DFT results

Calculations on GeSiTe₃ (space group #162) with r²SCAN yield a bulk modulus K of 22 GPa.
With r²SCAN, we obtain for lutetium disilicate (space group #96) a crystal density of 6.70 g/cc, a decomposition energy (negative if stable) of 9 meV/atom and a cohesive energy (E_coh) of 6.92 eV atom⁻¹. In experiments on Lu2Si2O7 (type C (monoclinic), C2/m), the density is 6.02 g/cm³ (powder, 293 K, pycnometer).
With r2SCAN with the coupling to phonons, we obtain for In₂Sr₃Ge (space group #63) a Sommerfeld coefficient γ (r2SCAN, SOC-corrected where applicable) of 7.53 mJ/(mol K²).
With r2SCAN+rVV10, we obtain for In₂CuAsTe₂ (space group #119) (temperature: 300) a lattice thermal conductivity along the most conductive direction at 300 K (BTE, r2SCAN) of 9.72 W/(m K), a r2SCAN-BTE orientationally averaged lattice thermal conductivity at 300 K in the isotopically pure limit of 8.77 W/(m K), a four-phonon contribution to the total scattering rate of heat-carrying phonons at 300 K (BTE, r2SCAN) of 18.3 %, a cutoff MFP giving half of the total lattice thermal conductivity at 300 K by the BTE with the r2SCAN meta-GGA of 129.1 nm, a lattice thermal conductivity along the a axis at 300 K from the Boltzmann transport equation with r2SCAN of 9.72 W/(m K) and a lattice thermal conductivity along the b axis at 300 K (BTE, r2SCAN) of 9.72 W/(m K).
With r²SCAN, we obtain for Rh₂Nd₃Ge₂ (space group #57) an atomic volume of 22.1 Å³/atom.
Calculations on stannite-type CdCu₂SiTe₄ with r2SCAN+rVV10 yield a lattice thermal conductivity along the a axis at 300 K from the Boltzmann transport equation with r2SCAN of 5.43 W/(m K), a lattice thermal conductivity along the b axis at 300 K (BTE, r2SCAN) of 5.43 W/(m K), a κ_ph ∥ c (300 K, BTE, r2SCAN) of 4.25 W/(m K), a cutoff MFP giving half of the total lattice thermal conductivity at 300 K by the BTE with the r2SCAN meta-GGA of 116.9 nm, a r2SCAN-BTE orientationally averaged lattice thermal conductivity at 300 K in the isotopically pure limit of 5.11 W/(m K) and a four-phonon contribution to the total scattering rate of heat-carrying phonons at 300 K (BTE, r2SCAN) of 17.0 %.
With HSE06, we obtain for InCdAsS (space group #160) a formation energy of -0.54 eV atom⁻¹.
With phonons at Γ and the response to a field (r2SCAN), we obtain for Zn₃TeSe₂ (space group #9) a static relative permittivity supplied to AMSET of 10.0 and an effective polar optical phonon energy ħω_po of 29 meV.
With r²SCAN, we obtain for the (100) surface of Gd3GaO (space group Pm-3m) a γ_surf of 1.00 J/m².
With r2SCAN+rVV10, we obtain for Bi₂YO₄I (space group #123) a net magnetization of 0.00 μB per atom.
Calculations on spinel zinc rhodate with r²SCAN yield an atomic volume of 11.1 Å³/atom. Experiment gives ZnRh2O4 (Fd-3m) a volume of 11.12 Å³/atom (diffraction).
Calculations on La₂OSe₂ (space group #14) with r2SCAN+rVV10 yield a G of 33 GPa and a tensile modulus of 87 GPa.